First-principles data

According to optB88-vdW, the hafnium niobium carbide Hf3Nb2C5 in R-3m, No. 166 has an electronic density of states near the Fermi level (within about 0.2 eV) of 0.297 states/eV per atom.
According to DFT (PBEsol), intermetallic La2CdPb in Amm2, No. 38 (remark: doubtful: it includes the strain energy of another functional's geometry) has a ΔHf of -0.41 eV/atom.
At the DFT (PBE) level, Ga1 Sb1 Se1 Te2 in Imm2, No. 44 shows a ΔHf of -0.11 eV/atom.
At the PBEsol+U level, TiO2 in Fd-3m (remark: doubtful: it includes the strain energy of another functional's geometry) shows a total energy with respect to the P3121 structure of -8.86 meV per atom.
At the DFT (PBEsol) level, TiCoCuAg in P4mm shows a ρ0λ along c of 17.69 10⁻¹⁶ Ω m².
According to DFT (PBEsol), intermetallic LaCeAl2Sn2 in P-6m2, No. 187 has a computed band gap of 0.00 eV.
At the rev-vdW-DF2 level, ordered W0.5Mo0.5Te2 in P-6m2, No. 187 (sheared by +3.6% between the [1-100] and [0001] axes) (remark: doubtful) shows a CBM effective mass of 0.46 m_0.
At the DFT (PBEsol) level, intermetallic GaSn3 in Fm-3m, No. 225 (pressure: 1.5 GPa) shows an electronic density of states near the Fermi level (within about 0.2 eV) of 0.574 states/eV per atom.
According to HSE06+D3(BJ), Al2 As1 Ga1 P2 in P3m1, No. 156 has a computed band gap of 1.90 eV.
According to PET-OMat-S (machine-learned potential), the lithium tantalum osmium oxide Li2TaOsO6 in R3, No. 146 (biaxial ε∥ = -1.2%, (0001) plane) has an E(ε) − E(0) of 2.154 meV per atom and an average in-plane stress (σxx + σyy)/2 (tensile > 0) of -2.554 GPa.
At the DFT-LDA level, Ba1 Cu1 Fe1 O5 Y1 in P4mm, No. 99 (+3% strain applied along the [001] axis) shows an average lateral strain of -0.416 %.
According to rev-vdW-DF2, W3MoS5Se3 in Pm has an a-axis length of 5.566 angstrom, a lattice constant b of 3.219 angstrom, a lattice parameter c of 12.74 angstrom, a D_calc of 7.600 g/cm³, an average nearest-neighbour interatomic distance of 2.445 angstrom and a β (conventional cell) of 90.46 degrees.
According to vdW-DF-cx, PtSi in P213 has an electronic density of states near the Fermi level (within about 0.2 eV) of 0.250 states/eV per atom.
According to DFT (PBE), Hf3Zr2S10 in C2/m (-1% uniaxial strain along [010]) has a CBM effective mass of 0.53 m_0.
According to HSE03, elpasolite (dipotassium sodium aluminum hexafluoride) (biaxial ε∥ = +1%, (111) plane) has a computed smallest valence-to-conduction band gap at the same k-point of 9.000 eV.
According to DFT (PBE), ordered NaBiS1.5Se0.5 in Imm2, No. 44 (-3.6% strain applied along the [010] axis) has a cell volume per atom of 24.3 Å^3/atom.
At the DFT (PBEsol) level, SmS in Fm-3m (+2% uniaxial strain along [110], other dimensions held) shows an electronic density of states near the Fermi level (within about 0.2 eV) of 4.062 states/eV per atom, an average electron speed at the Fermi level of 0.508 10⁵ m/s, a degree of spin polarisation around EF of 95.82 %, a largest on-site spin moment of 5.477 μ_B, an E(ε) − E(0) of 3.222 meV per atom and a uniaxial stress σ (positive in tension) of 2.360 GPa.
At the DFT (PBEsol) level, ordered Mg0.125Cd0.375Zn0.5O in P3m1, No. 156 (biaxial ε∥ = -1%, (0001) plane) shows a cell volume per atom of 13.3 Å^3/atom.
At the WC level, the lead germanide PbGe5 in C2/m, No. 12 (+3% strain applied along the [100] axis) (remark: doubtful) shows an E(ε) − E(0) of 5.721 meV per atom.
At the rev-vdW-DF2 level, NbWS3Se in P3m1 (+2.4% biaxial strain in the (0001) plane, other dimensions held) (remark: doubtful: the average over energy may be far from the value at the Fermi level itself, and can even change the other way) shows an electronic density of states near the Fermi level (within about 0.2 eV) of 0.475 states/eV per atom.
When S1 Se1 W1 (P3m1) is measured, the highest zone-centre phonon is 422 cm⁻¹ (film, 1 layer, 10 K, Raman). At the PET-MAD-S 1.6+D3(BJ) (machine-learned potential) level, S1 Se1 W1 in P-3m1, No. 164 (-2.4% strain applied along the [1-100] axis) (remark: without LO-TO splitting) shows an ω_max(Γ) of 420 cm^-1.
At the EAM (force field) level, intermetallic FeAu2Ni in P4/mmm, No. 123 (remark: not the ground state) shows a modulus of rigidity (Hill average) of 40.12 GPa, an E_Hill of 110.4 GPa, a C11 of 198.6 GPa, a C12 of 134.0 GPa, a C13 of 135.7 GPa and a C33 of 149.5 GPa.
At the r2SCAN meta-GGA level, the magnesium cobalt oxide MgCoO2 in P3m1, No. 156 (remark: not the ground state; doubtful) shows a CBM effective mass of 0.31 m_0.
At the r²SCAN+rVV10 level, ordered PtS0.25Se0.25Te1.5 in Pm, No. 6 shows an electronic density of states near the Fermi level (within about 0.4 eV) of 0.349 states/eV per atom.
At the PET-OMAD-S (machine-learned potential) level, the iridium gallium arsenide Ir2GaAs in P-6m2, No. 187 shows a modulus of rigidity (Hill average) of 47.51 GPa, an E_Hill of 131.7 GPa, a C11 of 213.0 GPa, a C12 of 183.8 GPa, a C13 of 145.1 GPa and a C33 of 399.9 GPa.
According to LAK, ZrSe2 (zirconium(IV) selenide) in P2_1/c, No. 14 (remark: doubtful: it includes the strain energy of another functional's geometry) has a ΔHf of -1.35 eV/atom.
According to SevenNet-0 (machine-learned potential), ordered Hf0.5Zr0.5Si0.5Ge0.5O4 in I-4m2, No. 119 has a C44 of 76.70 GPa, a Voigt-Reuss-Hill Poisson ratio ν_VRH of 0.312, an aggregate compressional wave velocity VP of 7.270 km s⁻¹, a S-wave velocity of the polycrystalline material of 3.797 km s⁻¹ and an elastic-constant Debye temperature TD of 558.7 K.
At the PBE+U level, the potassium manganese hafnium fluoride KMnHfF7 in Cmcm, No. 63 shows an a-axis length of 6.729 angstrom, a lattice constant b of 10.95 angstrom and a lattice parameter c of 8.306 angstrom.
At the DFT (PBEsol) level, L12 Pt3Sn in Pm-3m, No. 221 shows an electronic density of states near the Fermi level (within about 0.2 eV) of 0.294 states/eV per atom, an average electron speed at the Fermi level of 3.123 10⁵ m/s, a modulus of rigidity (Hill average) of 70.29 GPa, an E_Hill of 191.6 GPa, a C11 of 309.4 GPa and a C12 of 195.0 GPa.
According to DFT (PBEsol), the hafnium zirconium nitride Hf5ZrN6 in P2/m, No. 10 (+1% strain applied along the [010] axis) has an electronic density of states near the Fermi level (within about 0.4 eV) of 0.299 states/eV per atom, an E(ε) − E(0) of 1.285 meV per atom and a uniaxial stress σ (positive in tension) of 3.572 GPa.
Measurements on CuBr (F-43m) find an optical gap of 2.96 eV (Z1). At the HSE06 hybrid DFT level, CuBr (copper monobromide) in Pa-3, No. 205 shows a computed smallest valence-to-conduction band gap at the same k-point of 1.768 eV.
Experimentally, W0.5Mo0.5S2 (alloy, P63/mmc) has a band gap of 1.4 eV (photoluminescence at ambient conditions). According to GW (G0W0@PBEsol), ordered W0.5Mo0.5S2 in Pm, No. 6 has a computed band gap of 1.20 eV.